Calculated properties

Crystal & Space group & Case & Functional & Remark & Result & observed \\
\hline
NbSbO$_5$ & Cc, no. 9 & -2.4% biaxial strain in the (001) plane, other dimensions held & HSE06@PBE & - & calculated min. direct gap 4.204 eV & - \\
Sn2PbSi & P3m1 & - & PET-MAD-S 1.6 (machine-learned potential) & without LO-TO splitting & ω$_{max}$(Γ) 312 cm⁻¹ & - \\
AlGaP$_2$ & P$\bar{4}$m2, no. 115 & - & LDA & - & static relative permittivity 11.5 & - \\
WTiSe$_2$Te$_2$ & P3m1, no. 156 & - & PBE+D3(BJ) & - & E$_f$ -0.53 eV/atom & - \\
rock-salt NbC & Fm-3m & - & PBE & - & DOS near E$_F$ (about ±0.2 eV) 0.362 states/eV per atom & - \\
HfZr$_3$O$_8$ & I$\bar{4}$2m, no. 121 & - & PBE & doubtful: it includes the strain energy of another functional's geometry & E$_f$ -3.55 eV/atom & - \\
Ca$_2$AsCl & P3m1, no. 156 & - & HSE06@PBE & - & calculated VBM–CBM gap 2.35 eV & - \\
spinel Y$_2$CdS$_4$ & - & - & r²SCAN & - & static relative permittivity 13.0 & - \\
MoPtNi & Imm2, no. 44 & -1% uniaxial strain along [001] & PBE & - & DOS near E$_F$ (about ±0.2 eV) 0.678 states/eV per atom; average v$_F$ 4.284 10⁵ m/s & - \\
copper indium telluride & C2/m, no. 12 & - & PET-MAD-S 1.6 (machine-learned potential) & - & lowest zone-center optical phonon frequency (negative if imaginary) 39.22 cm⁻¹ & - \\
CrFePd$_2$P$_2$ & P$\bar{6}$2m, no. 189 & - & PBE & - & DOS near E$_F$ (about ±0.4 eV) 0.709 states/eV per atom; spin polarisation of the electronic states near the Fermi level -34.05 %; largest on-site spin moment 2.623 μB & - \\
beta-mercury sulfide & F$\bar{4}$3m, no. 216 & - & PBE+D3 & - & mean atomic volume 26.0 Å3/atom & volume 25.05 Å³/atom (diffraction) \\
delafossite LaCuO$_2$ & - & +1.5% biaxial strain in the (0001) plane & PBE & - & unit cell dimension a 3.924 Å; unit cell dimension c 16.85 Å; crystallographic density D$_x$ 5.199 g/cc; average nearest-neighbor distance ⟨d$_{NN}$⟩ 1.978 Å; shortest O nearest-neighbour distance 1.813 Å; maximum distance from O to its first-shell neighbors 1.813 Å & unstrained LaCuO2 (delafossite, R-3m): a = 3.833, c = 17.092 Å \\
AlBN$_2$ & P3m1, no. 156 & +3% biaxial strain in the (0001) plane, other dimensions held & LDA & - & calculated VBM–CBM gap 3.77 eV & - \\
wurtzite aluminum nitride & P6$_3$mc, no. 186 & -0.75% uniaxial strain along [11-20] & GW (G₀W₀@PBE) & - & calculated min. direct gap 5.842 eV & unstrained AlN (P63mc): band gap 6.23 eV (300 K) \\
AgAlTe2 & I-42d & +1.5% uniaxial strain along [100] & LDA & - & lowest zone-center optical phonon frequency (negative if imaginary) 34.24 cm⁻¹ & - \\